Zn3SSeTe [Imm2] by PET-OMat-S (machine-learned potential) => B0 54 GPa
strontium silver chromium selenide SrAgCrSe3 [P21/m] by PET-OMat-S (machine-learned potential) => B0 49 GPa
Ti3Ir2NiGa3 [P-62m] by MACE-MPA-0 (machine-learned potential) => B0 146 GPa
Pt2BiSbAs2 [P21] by SevenNet-l3i5 (machine-learned potential) => B0 103 GPa
MgTa2Se2S2 [Pnnm] by SOGGA => B0 87 GPa
potassium thallium gold telluride KTlAu2Te2 [P-3m1] by PET-MAD-S 1.6 (machine-learned potential) => B0 32 GPa
Y4SiSe3 [I4/mmm] by MACE-MPA-0 (machine-learned potential) => B0 72 GPa
Ba3Zn2Sn2Pb2 [Cm] by PET-OMAD-S (machine-learned potential) => B0 32 GPa
Ca3Zn3Cd [Imm2] by PET-MAD-S 1.6 (machine-learned potential) => B0 35 GPa
ordered Ta0.25Nb0.75W2 [Cm] by GGA-PBEsol => B0 276 GPa
HfZr4C4N [I4/mmm] by MACE-MPA-0 (machine-learned potential) => B0 271 GPa
Hf-W-Al compound Hf2WAl3 [R-3m] by HSE => B0 154 GPa
Cd3ZnHgSeTe4 [Pm] by Stillinger-Weber (force field) => B0 46 GPa
FeCoNi [Pnma] by MEAM (force field) => B0 196 GPa [observed: FeCoNi (alloy, Fm-3m): bulk modulus = 177 GPa (from single-crystal sound velocities)]
Hf2WIrO8 [Cmm2] by GGA-PBEsol => B0 245 GPa
Ag-Cu compound Ag7Cu [Cmmm] by GGA-PBEsol => B0 123 GPa